Simulation summary

Q: What does r²SCAN give for Li$_{5}$GeN$_{3}$ (Cc, monoclinic)?
A: The calculated band gap is 3.21 eV.

Task: estimate the GGA-PBE result for LiLaGe (P63mc).
Answer: calculated band gap 0.00 eV

Q: What does r2SCAN+U give for Li$_{4}$Cr$_{3}$VO$_{8}$ (lithium chromium vanadium oxide) (C2/m, monoclinic)?
A: The calculated band gap is 1.40 eV.

Task: estimate the r²SCAN result for Hf$_{2}$Os$_{5}$B$_{2}$ (hafnium osmium boride) (P4/mmm, tetragonal).
Answer: calculated band gap 0.00 eV

Q: What does HSE give for RbTl$_{4}$Cl$_{5}$ (rubidium thallium chloride) (R$\bar{3}$m, rhombohedral)?
A: The calculated band gap is 3.46 eV.

Task: estimate the HSE06+D3 result for NbLi$_{4}$Se$_{2}$Cl$_{3}$ (P$\bar{6}$m2, hexagonal).
Answer: calculated band gap 1.82 eV

Q: What does GW (G0W0 from r2SCAN) give for LiMgAlF$_{6}$ (lithium magnesium aluminum fluoride) (P312, trigonal) (start: r²SCAN)?
A: The calculated band gap is 13.39 eV.

Q: What does HSE give for α-tin monosulfide (Pnma, orthorhombic)?
A: The calculated band gap is 1.18 eV.
Experiment gives it a band gap of 1.09 eV (orthorhombic (GeS-type, Pnma), single crystal, 300 K, optical absorption).

Q: What does HSE give for Rb5AgO2(CO3) (Pmm2)?
A: The calculated band gap is 2.43 eV.

Q: What does r2SCAN+rVV10 give for LuHBr (R$\bar{3}$m, rhombohedral)?
A: The calculated band gap is 0.00 eV.

Q: What does HSE give for hexagonal Ra2MgUO6 (#186)?
A: The calculated band gap is 4.04 eV.

Q: What does HSE give for Sr$_{2}$BC$_{3}$N$_{3}$ (Cm, monoclinic)?
A: The calculated band gap is 2.22 eV.

Task: estimate the r2SCANh result for Sr2CaMoO6 (P21/c).
Answer: calculated band gap 3.62 eV
As measured, it has an optical gap of 2.7 eV (at room temperature, from the onset of optical absorption).

Q: What does HSE give for Pb2BeO3 (R32)?
A: The calculated band gap is 3.55 eV.

Task: estimate the r²SCAN result for Nb2CoB2H (P4/mbm) (no spin).
Answer: calculated band gap 0.00 eV

Task: estimate the PBE+U result for Fe$_{2}$IBr$_{3}$ (P1, triclinic).
Answer: calculated band gap 2.18 eV

Task: estimate the an optimally tuned hybrid result for K$_{2}$SiF$_{6}$ (potassium fluorosilicate) (P$\bar{3}$m1, trigonal).
Answer: calculated band gap 13.50 eV
In the lab, K2SiF6 (Fm-3m) shows an optical gap of 9.6 eV (powder, 7.3 K, exciton peak in synchrotron VUV luminescence excitation spectrum).

Q: What does GGA-PBE give for ThPd2Al3 (P6/mmm) (no spin)?
A: The calculated band gap is 0.00 eV.

Task: estimate the GW (G0W0 from r2SCAN) result for TiSnS3 (Pnma) (start: r²SCAN).
Answer: calculated band gap 0.95 eV

Task: estimate the r2SCAN+rVV10 result for SrVHO2 (P4/mmm).
Answer: calculated band gap 0.28 eV

Q: What does HSE give for KTbS$_{2}$ (potassium terbium sulfide) (R$\bar{3}$m, rhombohedral) (remark: 4f levels left out)?
A: The calculated band gap is 3.12 eV.

Task: estimate the r²SCAN result for LiNaGeO$_{3}$ (Cm, monoclinic).
Answer: calculated band gap 3.94 eV

Task: estimate the r²SCAN result for TlCdI$_{3}$ (thallium cadmium triiodide) (Pnma, orthorhombic).
Answer: calculated band gap 2.59 eV

Q: What does r²SCAN give for NaCu$_{3}$ZrS$_{4}$ (sodium copper zirconium sulfide) (P$\bar{4}$3m, cubic)?
A: The calculated band gap is 1.88 eV.